We ran PBEsol+D3(BJ) on HgGaCl4 [P-1] and found that its calculated band gap is 2.56 eV. When PtCuZn4 [C2/m] is calculated with DFT (r2SCAN), the mean Pt-site bond distance (CN = 12) is 2.682 Å. When ordered Rb0.5K0.5C [P-1] is calculated with PBEsol+D3 (remark: doubtful: it includes the strain energy of another functional's geometry), the E_form is 0.38 eV atom⁻¹. We ran MACE-MPA-0+D3(BJ) (machine-learned potential) on Ba2Pd2SeS3 [P-1] and found that its shear modulus (VRH average) is 17.28 GPa, its Hill Young's modulus E_H is 45.91 GPa, its max. Γ phonon freq. (computed cell) is 322.8 1/cm, its total-energy difference E − E(ordered Pm) is -2.226 meV/atom, its Voigt-Reuss-Hill Poisson ratio ν_VRH is 0.328 and its speed of sound (longitudinal, polycrystalline) is 3.530 km s⁻¹. When V6WFe [Amm2] is calculated with hybrid DFT (HSE06), the lowest zone-centre optic mode frequency (negative when imaginary) is 165.3 1/cm. When Ta2MoS4Se2 [P3m1] is calculated with r2SCAN+D3(BJ), the D(E) averaged from about 0.2 eV below to about 0.2 eV above E_F is 0.573 states/eV per atom. When C14H24Si2 [C2/m] is calculated with r2SCAN+D3(BJ) (remark: doubtful: the cell isn't fully relaxed), the directional harmonic mean hole mass ⟨1/m_h*⟩⁻¹ is 2.797 m0. We ran PET-OMat-S (machine-learned potential) on Zr2IrCo [R-3m] and found that its shear modulus (VRH average) is 32.99 GPa, its Hill Young's modulus E_H is 92.82 GPa, its Voigt-Reuss-Hill Poisson ratio ν_VRH is 0.407, its speed of sound (longitudinal, polycrystalline) is 4.490 km s⁻¹, its transverse wave speed c_T in a polycrystalline solid is 1.779 km s⁻¹ and its elastic Debye temperature θ_D is 232.2 K. When Ru4CoAu4 [I4/mmm] (biaxially strained by -2.4% in the (100) plane) is calculated with DFT-PBEsol, the net magnetic moment μ is 0.34 Bohr magnetons per atom. Experimentally, AlGa2N3 (alloy, P63mc) has a band gap of 4.09 eV (film, photoluminescence peak). We ran GLLB-SC on AlGa2N3 [Cmc21] (-4.5% uniaxial strain along [001]) and found that its calculated band gap is 4.25 eV. We ran r2SCAN+SOC on Hg3S2Se [R3m] and found that its E_form is -0.26 eV atom⁻¹. We ran MACE-MPA-0 (machine-learned potential) on YInOS2 [P4/nmm] and found that its lowest zone-centre optic mode frequency (negative when imaginary) is 26.38 1/cm. When Mn4Ni5 [I4/mmm] is calculated with r2SCAN+rVV10 (remark: not the ground state), the E_form is -0.16 eV atom⁻¹. When C7H5NO5 (P-1) is measured, a = 5.125, b = 8.776, c = 9.267 Å (single crystal, 120 K, single-crystal diffraction, on the paper's own axes). When C7H5NO5 [P-1] (+1.6% biaxial strain in the (100) plane) is calculated with HSE06+D3 (remark: doubtful: two programs disagree under rVV10), the lattice parameter a is 5.001 Å. We ran DFT (r2SCAN) on Pt2NiCu3 [C2/m] and found that its elastic Debye temperature θ_D is 334.6 K. We ran DFT-PBEsol on Ba2AuP [R3m] (remark: doubtful) and found that its directional harmonic mean hole mass ⟨1/m_h*⟩⁻¹ is 1.910 m0.